Simulation summary

Crystal & Space group & Case & Method & Remark & Result & observed \\
\hline
monoclinic benzene (C6H6) & P21/c & - & LDA & - & average volume per atom 8.4 Å^3/atom & volume 8.51 Å³/atom (296 K, diffraction) \\
Cu6BiSbSe8 & Amm2 & - & HSE06 & doubtful: the average over energy may be far from the value at the Fermi level itself, and can even change the other way & density of states within about 0.4 eV of the Fermi energy 0.382 states/eV per atom & - \\
sodium chromium iodide (Na$_3$CrI$_6$) & No. 163 & - & r2SCAN+rVV10 & - & highest spin magnetic moment among all atomic sites 3.117 μB & - \\
HfCoIn5 & P4/mmm & - & PBEsol & - & ΔE$_f$ -0.08 eV atom⁻¹ & - \\
aluminum boride (AlB$_2$) & No. 191 & ε_[1$\bar{1}$00] = -2%, uniaxial & HSE06 & - & average volume per atom 8.3 Å^3/atom & - \\
lutetium aluminum chloride (LuAlCl$_6$) & No. 5 & - & mTASK & doubtful & directional harmonic mean hole mass ⟨1/m$_h$*⟩⁻¹ 2.391 m₀ & - \\
MgCu$_7$S$_5$Se$_3$ & No. 156 & biaxial ε$_∥$ = +1.5%, (0001) plane & SOGGA & - & density of states within about 0.4 eV of the Fermi energy 0.741 states/eV per atom; E$_{strain}$ 2.140 meV/atom; average in-plane stress (tensile positive) 1.369 GPa & - \\
sodium indium titanium fluoride (NaInTiF$_6$) & No. 149 & - & PET-OMat-S (machine-learned potential) & - & lowest Γ-point phonon frequency excluding acoustic modes (imaginary reported as negative) 51.10 1/cm & - \\
Sb2O5 & Pbam & - & WC & doubtful: it includes the strain energy of another functional's geometry & ΔE$_f$ -1.25 eV atom⁻¹ & Sb2O5 (C2/c): formation enthalpy -230 kcal/mol (291 K) \\
uranium arsenide (UAs$_2$) & No. 62 & - & MACE-MPA-0 (machine-learned potential) & - & average volume per atom 21.5 Å^3/atom & UAs2 (P4/nmm): volume 21.15 Å³/atom (diffraction) \\
Cs$_2$Rb$_2$KCuSb$_2$ & No. 166 & - & HSE06 & - & average volume per atom 41.8 Å^3/atom & - \\
CaSbNO$_2$ & No. 140 & - & PET-OMat-S (machine-learned potential) & - & lowest Γ-point phonon frequency excluding acoustic modes (imaginary reported as negative) -190.4 1/cm & - \\